Within PBEsol, the (110) surface of NbCr (Pm-3m) (6.5 Å film) is found to have a surface energy per unit area of 2.88 J/m2.
C substituting for N (next to 5 Hf and 1 Ti) in Hf2TiN2 (C2/m) (1 in 12) was studied in r²SCAN, where its lattice parameter a equals 10.07 Å, its lattice parameter b equals 4.619 Å, its unit cell dimension c equals 6.169 Å, its average bond length at the dopant site (6 nearest neighbors) equals 2.235 Å and its relative change in volume per atom equals 0.665 %.
Within PBEsol, monoclinic Ti2TaMoAl8 (#6) is found to have a volume of 15.5 Å3/atom.
A (11-20)-oriented surface of trigonal SrMgAu2Ge2 (#164) (t_film = 11.1 Å) was studied in TM (remark: doubtful), where its near-Fermi-level density of states (DOS, window half-width ≈ 0.2 eV) equals 0.450 states/eV per atom.
A (1 0 0)-oriented surface of orthorhombic BeZn2Te3 (#44) (t_film = 6.3 Å) was studied in HSE06, where its mean nearest-neighbour (NN) spacing equals 2.479 Å, its film thickness (nucleus to nucleus) equals 4.598 Å and its minimum distance between any two atoms equals 2.366 Å.
Within HISS, a (1 0 0)-oriented surface of tetragonal NaMg2InSe4 (#121) (t_film = 15.6 Å) (remark: doubtful: it includes the strain energy of another functional's geometry) is found to have a surface energy per unit area of 0.62 J/m2.
A neutral Rh-on-Mg antisite (site 1 of 2) in Mg2FeRh4Ge (P4/mmm) (32-atom cell) was studied in r²SCAN+rVV10, where its near-Fermi-level density of states (DOS, window half-width ≈ 0.4 eV) equals 0.323 states/eV per atom, its spin polarisation of the electronic states near the Fermi level equals -5.72 %, its total magnetization of the cell equals 18.07 μB and its maximum spin magnetic moment on a single atom equals 3.554 μB.
YRuSi (P4/nmm) was studied in PET-OMAD-S (machine-learned potential), where its C44 equals 42.06 GPa, its VRH Poisson's ratio equals 0.278, its longitudinal sound velocity vl (polycrystalline) equals 5.186 km/s, its speed of sound (shear waves, polycrystal) equals 2.875 km/s and its elastic Debye temperature θD equals 359.2 K.
Within SOGGA, S-site Cl in cubic TiCu3S4 (#215) (1 out of 16) is found to have a near-Fermi-level density of states (DOS, window half-width ≈ 0.4 eV) of 0.615 states/eV per atom.
Within vdW-DF, Ge-site P in rhombohedral La2GeI2 (#166) (1 out of 7) (remark: doubtful) is found to have a total magnetization of the cell of 0.093 μB and a maximum spin magnetic moment on a single atom of 0.006 μB.
Ti-site vanadium (5-fold site) in bronze-phase TiO2 (1 out of 12) was studied in PBEsol, where its energy of substitution equals 2.29 eV.
monoclinic BiSb3As4Se4 (#8) was studied in LDA (remark: doubtful: it includes the strain energy of another functional's geometry), where its excess enthalpy over a mechanical mixture of C2/m BiAsSe and C2/m SbAsSe equals 2.301 meV per atom.
orthorhombic In4HgSe3 (#31) was studied in PET-OMat-S (machine-learned potential), where its volume equals 34.7 Å3/atom.
A (0 0 1)-oriented surface of orthorhombic La2HfZrPt2 (#72) (t_film = 9.3 Å) was studied in r²SCAN+SOC, where its work function Φ equals 3.04 eV.
The (010) surface of Pb5CdS6 (C2/m) (12.3 Å film) was studied in HISS+SOC, where its electron affinity χ equals 3.57 eV.
Within r²SCAN, the (010) surface of Mg2PtPd3 (Cmmm) (6.1 Å film) is found to have a work function Φ of 4.43 eV.
cubic Co (#225) was studied in MS-B86bl, where its near-Fermi-level density of states (DOS, window half-width ≈ 0.4 eV) equals 0.716 states/eV per atom, its spin polarisation of the electronic states near the Fermi level equals -54.86 % and its maximum spin magnetic moment on a single atom equals 1.786 μB. Experiment gives Co (cubic close-packed (fcc), nanocrystalline, Fm-3m) an ordered moment of 1.8 μB (film, 21.6 nm, for Co, 300 K, SQUID magnetometry).
Within PET-OMat-S (machine-learned potential), WPt5 (Cmmm) is found to have a volume of 15.6 Å3/atom.
A (0 0 1)-oriented surface of tetragonal Mg4VO5 (#87) (t_film = 4.2 Å) was studied in r²SCAN (remark: not the ground state), where its maximum spin magnetic moment on a single atom equals 2.384 μB.
Within r²SCAN+rVV10, a neutral Pt-on-Ni antisite in trigonal Fe2Co2PtNi (#156) (simulation box of 36 atoms) is found to have a near-Fermi-level density of states (DOS, window half-width ≈ 0.4 eV) of 0.566 states/eV per atom, a spin polarisation of the electronic states near the Fermi level of -55.96 %, a total magnetization of the cell of 63.07 μB and a maximum spin magnetic moment on a single atom of 3.103 μB.
Within r²SCAN+SOC, a (1 0 1)-oriented surface of tetragonal MoRh3Zn2 (#123) (t_film = 5.4 Å) is found to have a near-Fermi-level density of states (DOS, window half-width ≈ 0.2 eV) of 0.609 states/eV per atom.
TiNbPd14 (Cmmm) was studied in PBEsol, where its theoretical band-gap energy equals 0.00 eV.
Within r²SCAN, Sc3Te4 (C2/m) is found to have a near-Fermi-level density of states (DOS, window half-width ≈ 0.2 eV) of 0.499 states/eV per atom.
Within r²SCAN, ZrRh8Sb2 (Immm) is found to have a near-Fermi-level density of states (DOS, window half-width ≈ 0.4 eV) of 0.749 states/eV per atom.